We ran MACE-MPA-0 (machine-learned potential) on ordered Sn₁.₅Ge₁.₅PN₃ [No. 174] and found that its average volume per atom is 17.8 Å³ per atom.

We ran MACE-MPA-0 (machine-learned potential) on the point defect V_Nb× (next to 2 C and 4 N) in Ta₂Nb₃CN₄ [No. 8] (supercell size: 30 atoms, reference: pure elements) and found that its formation enthalpy is 2.80 eV.

We ran PBE0@PBE on ordered W₀.₅Mo₀.₅Se₂ [No. 8] and found that its calculated bandgap energy is 1.92 eV. In experiments on W0.5Mo0.5Se2 (monolayer, P63/mmc), the optical gap is 1.57 eV (monolayer, 300 K, photoluminescence).

We ran PET-OMAD-S+D3(BJ) (machine-learned potential) on ordered BiSbTe₂.₅Se₀.₅ [No. 6] and found that its bulk modulus is 46 GPa.

We ran DFT-r2SCAN on the (001) surface of B1 magnesium selenide (t_film = 16.3 Å) and found that its electron affinity χ is 3.00 eV.

When Al₅InAs₃P₃ [No. 1] is calculated with DFT-HSE06 (remark: doubtful: it includes the strain energy of another functional's geometry), the alloy formation enthalpy from the Cm parent compounds Al₅InP₆ and Al₅InAs₆ is 2.864 meV per atom.

We ran DFT-r2SCAN on the (010) surface of AgCu₄Al₅ [No. 8] (t_film = 4.1 Å) and found that its work function φ is 4.60 eV.

We ran TPSS on HfTi₂VO₈ [No. 8] and found that its largest on-site spin moment is 0.948 μ_B.

We ran PBE+D3(BJ) on the point defect Hᵢ× in ordered In₀.₂₅Ga₀.₇₅Se₀.₇₅S₀.₂₅ [No. 156] (periodic cell with 32 atoms) (remark: doubtful: the moment doesn't fit the electron count, so bands are partly filled on this k-mesh) and found that its total spin moment per cell is 0.556 μ_B and its largest on-site spin moment is 0.072 μ_B.

When the point defect V_W× in WGeSi [No. 107] (supercell size: 27 atoms, reference: pure elements) is calculated with MS2 (remark: doubtful: it includes the strain energy of another functional's geometry), the formation enthalpy is 2.46 eV.

When the (010) surface of InGa2N3 [Cm] (10.0 Å film) is calculated with PBE+D3(BJ), the E_vac − E_VBM is 5.16 eV.

We ran DFT-PBEsol on the (10-10) surface of molybdenum phosphide [No. 194] (t_film = 11.0 Å) and found that its DOS within ~0.2 eV of E_F is 0.478 states/eV per atom.

We ran DFT-PBEsol on the point defect Oᵢ× in Re₂C [No. 194] (C-rich environment, 24 atoms per supercell) and found that its formation enthalpy is 3.06 eV.

When the (110) surface of zinc telluride (t_film = 6.4 Å) is calculated with DFT-PBEsol, the surface energy γ is 0.36 J m-2. Measurements on it find a surface energy of 0.56 J/m² ((110) face, fracture energy, fracture experiments).

We ran DFT-PBE on S substituting for P in BaPtP [P213] (1 in 8) and found that its substitution energy E_sub is 0.07 eV.

We ran PBE+D3(BJ) on a sheet of MoSeTe [No. 164] (2L) and found that its harmonic average of the effective mass of holes over crystal directions is 0.751 m_e.